Calculations on GeIrMgRu in F-43m, No. 216 with DFT-PBEsol (remark: without LO-TO splitting) yield an ω_max(Γ) of 351 cm⁻¹.

With SevenNet-0 (machine-learned potential), we obtain for Rb4H2O2BrCl in Pm a transverse acoustic velocity v_T in polycrystalline form of 1.494 km/s and a Debye characteristic temperature from elastic data of 166.1 K.

Calculations on PdTiZn2 in Imm2, No. 44 with WC yield a D(E) averaged from about 0.4 eV below to about 0.4 eV above E_F of 0.496 states/eV per atom.

Calculations on Li7O6Ta in R3, No. 146 (uniaxial [0001] strain of +1.2%) with GW (G₀W₀@PBE) yield a computed lowest direct band-gap energy E_dir of 6.956 eV.

With LDA (VWN), we obtain for ordered Cd0.5Hg0.5S in P3m1, No. 156 ((0001) biaxial strain, ε = +1.2%) (remark: doubtful: the gap is so narrow that the bands may be crossed or inverted) a computed lowest direct band-gap energy E_dir of 0.037 eV.

Calculations on ordered CdS0.25Se0.75 in R-3m, No. 166 with rev-vdW-DF2 (remark: doubtful) yield a D(E) averaged from about 0.2 eV below to about 0.2 eV above E_F of 0.250 states/eV per atom.

Calculations on Al4AsIn2PSb4 in Cm, No. 8 with PET-MAD-S 1.6 (machine-learned potential) yield a bulk modulus of 54 GPa.

With DFT-HSE06, we obtain for Ag3Mo in Pmmm, No. 47 a D(E) averaged from about 0.2 eV below to about 0.2 eV above E_F of 0.386 states/eV per atom.

Calculations on CaGaAlS4 in P4/nbm with CAM-B3LYP yield a lowest optical phonon frequency at Γ (imaginary shown as negative) of 74.11 cm⁻¹.

Calculations on Fe5Hf in Cmmm, No. 65 with DFT-PBEsol yield a longitudinal wave velocity of the polycrystalline aggregate of 5.330 km/s, a transverse acoustic velocity v_T in polycrystalline form of 2.687 km/s and a Debye characteristic temperature from elastic data of 388.7 K.

Calculations on Al2As3In2Sb in P-4m2, No. 115 with PBEsol+D3(BJ)-ATM yield an orientationally averaged effective hole mass (harmonic average) of 0.106 mₑ, a G_H of 28.84 GPa, a VRH-averaged elastic modulus E of 75.18 GPa, a C11 of 112.0 GPa and a C12 of 31.39 GPa.

Calculations on BaGe2Mg4Si in P4/mmm, No. 123 with DFT-PBEsol yield a cell length a of 4.599 Å, a unit cell dimension c of 8.649 Å, a theoretical density of 3.703 g cm⁻³ and an average nearest-neighbor distance ⟨d_NN⟩ of 2.790 Å.

With DFT-r2SCAN, we obtain for Ga2HgSe4 in P-42m, No. 111 (remark: without LO-TO splitting) an ω_max(Γ) of 264 cm⁻¹.

With DFT-r2SCAN, we obtain for B3 CaO a κ_l,avg (300 K) of 47.80 W/mK and an isotopically pure lattice thermal conductivity κ_pure at 300 K, averaged over x, y and z of 49.27 W/mK. In experiments on CaO (Fm-3m), the thermal conductivity is 30 W/(m K) (300 K).

With EAM (force field), we obtain for Co2Cu3Ti3 in P-62m, No. 189 a C44 of 67.77 GPa, a ν_VRH of 0.357, a longitudinal wave velocity of the polycrystalline aggregate of 4.683 km/s, a transverse acoustic velocity v_T in polycrystalline form of 2.208 km/s and a Debye characteristic temperature from elastic data of 303.8 K.

Calculations on LuRbTe2 in R-3m, No. 166 (in the unit cell of CsLuTe2) with DFT-PBEsol yield a low-frequency dielectric constant of 14.3.

Calculations on ordered HgS0.75Te0.25 in Amm2, No. 38 with DFT-HSE06 yield a formation enthalpy of -0.22 eV/atom.

Calculations on iridarsenite (IrAs2) in P21/c with DFT-HSE06 yield a computed band gap of 1.30 eV. In experiments on IrAs2 (P21/c), the optical gap is 1.0 eV (298 K, approximate).

Calculations on Cu2GeSTe2 in Cm with DFT-r2SCAN yield a cell length a of 6.969 Å, a b-axis length of 12.25 Å, a unit cell dimension c of 4.169 Å, a theoretical density of 5.670 g cm⁻³, an average nearest-neighbor distance ⟨d_NN⟩ of 2.386 Å and a mean nearest-neighbour (NN) distance of sulfur for a coordination number of 4 of 2.347 Å.

With HSE06+D3(BJ), we obtain for Ga2S3 in C2/m an average volume per atom of 21.8 Å3/atom. In experiments on Ga2S3 (Cc), the volume is 21.34 Å³/atom (294 K, diffraction).

With TM, we obtain for α-H2Mg in P42/mnm, No. 136 (at 1.5 GPa) an average volume per atom of 9.5 Å3/atom. Measurements on H2Mg (P42/mnm) at ambient pressure find a volume of 10.27 Å³/atom (diffraction).

With DFT-PBEsol, we obtain for AlO7ScSi2 in C2, No. 5 an electron effective mass m* of 1.47 mₑ.

Calculations on α-Bi (uniaxial [1-100] strain of +1.5%) with DFT-HSE06 yield a lowest optical phonon frequency at Γ (imaginary shown as negative) of 87.67 cm⁻¹.

Calculations on CdSe6Zn5 in P3m1, No. 156 with DD-PBE0 yield a computed lowest direct band-gap energy E_dir of 1.987 eV. Experimentally, CdSe6Zn5 (alloy, F-43m) has a band gap of 2.43 eV (295 K, free-exciton photoluminescence).